Simulation summary

At the r²SCAN level, a sheet of ordered ZrSe<sub>1.5</sub>S<sub>1.5</sub> shows a theoretical band gap of 1.0 eV.

According to HSE06@PBE, CsLuCl<sub>4</sub> (space group R-3m) has a theoretical band gap of 6.3 eV.

According to PBE+D3(BJ), VW<sub>3</sub>S<sub>4</sub>Se<sub>4</sub> (space group P3m1) (cell parameters taken from TaW<sub>3</sub>S<sub>4</sub>Se<sub>4</sub>) has a theoretical band gap of 0.0 eV.

According to r²SCAN, FeCo<sub>2</sub> (space group P-3m1) has a theoretical band gap of 0.0 eV.

According to GGA-PBE, copper indium diselenide (CuInSe<sub>2</sub>) (space group Pmn2<sub>1</sub>) has a theoretical band gap of 0.0 eV. When CuInSe2 (phase not stated) is measured, the band gap is 1.05 eV (direct, low temperature).

At the r²SCAN level, TiCr<sub>3</sub>O<sub>6</sub> (space group R3) (remark: doubtful) shows a theoretical band gap of 0.0 eV.

According to LDA, ZrHf<sub>2</sub>S<sub>4</sub>Se<sub>2</sub> (space group P3m1) has a theoretical band gap of 0.3 eV.

According to GGA-PBEsol, Sn<sub>2</sub>GeC<sub>7</sub> (space group Imm2) has a theoretical band gap of 0.0 eV.

At the HSE level, ordered AlP<sub>0.5</sub>Sb<sub>0.5</sub> (space group R3m) shows a theoretical band gap of 1.0 eV.

At the GGA-PBE level, Ge3Si3P8 (space group P-6) shows a theoretical band gap of 0.0 eV.

At the revPBE level, Ag<sub>6</sub>STeI<sub>2</sub> (space group C2) shows a theoretical band gap of 0.5 eV.

At the GW (G₀W₀@PBE) level, delafossite CuAlO2 (space group R-3m) shows a theoretical band gap of 3.2 eV.

According to PBE+D3, alpha-germanium nitride has a theoretical band gap of 2.4 eV.

According to LDA, ordered K<sub>0.5</sub>Li<sub>0.5</sub>Se (space group P6<sub>3</sub>/mmc) has a theoretical band gap of 0.7 eV.

At the HSE06@PBE level, lead magnesium niobate (Pb<sub>3</sub>MgNb<sub>2</sub>O<sub>9</sub>) (space group P-3m1) shows a theoretical band gap of 4.1 eV. As measured, Pb3MgNb2O9 (alloy, Pm-3m) has a band gap of 3.41 eV (spectroscopic ellipsometry).

At the LDA level, ScB<sub>7</sub>N<sub>8</sub> (space group Cm) (+2% [010] uniaxial strain) shows a theoretical band gap of 1.3 eV.

At the HSE06@PBE level, InAl<sub>2</sub>GaPAs<sub>3</sub> (space group Pm) (under biaxial strain of +1.5% in the (001) plane) shows a theoretical band gap of 1.7 eV.

At the HSE06@PBE level, CsNaBeF<sub>4</sub> (space group P6<sub>3</sub>) shows a theoretical band gap of 8.5 eV.

According to r²SCAN, W<sub>2</sub>TiRuO<sub>8</sub> (space group Pm) (under biaxial strain of +1.5% in the (001) plane) has a theoretical band gap of 0.0 eV.

According to GGA-PBE, Ba<sub>2</sub>ZnSb<sub>2</sub> (space group Ibam) (under biaxial strain of +0.5% in the (001) plane) has a theoretical band gap of 0.5 eV.

At the RPBE level, CuIn<sub>2</sub> (space group P-3m1) (P = 1 GPa) shows a theoretical band gap of 0.0 eV.

According to mBJ, Ga<sub>3</sub>InAlN<sub>5</sub> (space group Cm) has a theoretical band gap of 2.2 eV.

According to GGA-PBE, AgSe<sub>3</sub> (space group P4/mmm) has a theoretical band gap of 0.0 eV.

At the HSE06@PBE level, SnGe<sub>2</sub>C<sub>3</sub> (space group Imm2) shows a theoretical band gap of 2.1 eV.

At the HSE level, ordered Ge<sub>0.125</sub>Si<sub>0.875</sub> (space group Pmm2) shows a theoretical band gap of 1.1 eV.

According to GGA-PBEsol, zinc metastannate (ZnSnO<sub>3</sub>) (space group R32) (under biaxial strain of -2% in the (0001) plane) has a theoretical band gap of 1.2 eV. In the lab, ZnSnO3 (phase not stated) shows a band gap of 3.5 eV (1e+20 carriers per cm³).

According to LDA (VWN), ordered Hf<sub>0.8</sub>Zr<sub>0.2</sub>C (space group I4/mmm) (under biaxial strain of +1.5% in the (001) plane) has a theoretical band gap of 0.0 eV.

According to HSE, Mg<sub>2</sub>ZnO<sub>3</sub> (space group P3m1) (P3m1 configuration, 17% heteroatomic pairs) has a theoretical band gap of 3.5 eV.

According to r2SCAN+rVV10, La<sub>2</sub>LuAl<sub>3</sub>O<sub>9</sub> (space group Cmmm) has a theoretical band gap of 3.8 eV.

At the GGA-PBE level, ordered W<sub>0.5</sub>Mo<sub>0.5</sub>O<sub>3</sub> (space group P4mm) shows a theoretical band gap of 0.2 eV.

According to HSE, PbSiP<sub>2</sub> (space group R3m) has a theoretical band gap of 0.7 eV.

According to HSE, GaSc<sub>5</sub>N<sub>6</sub> (space group Amm2) (under biaxial strain of -1.5% in the (001) plane) has a theoretical band gap of 1.8 eV.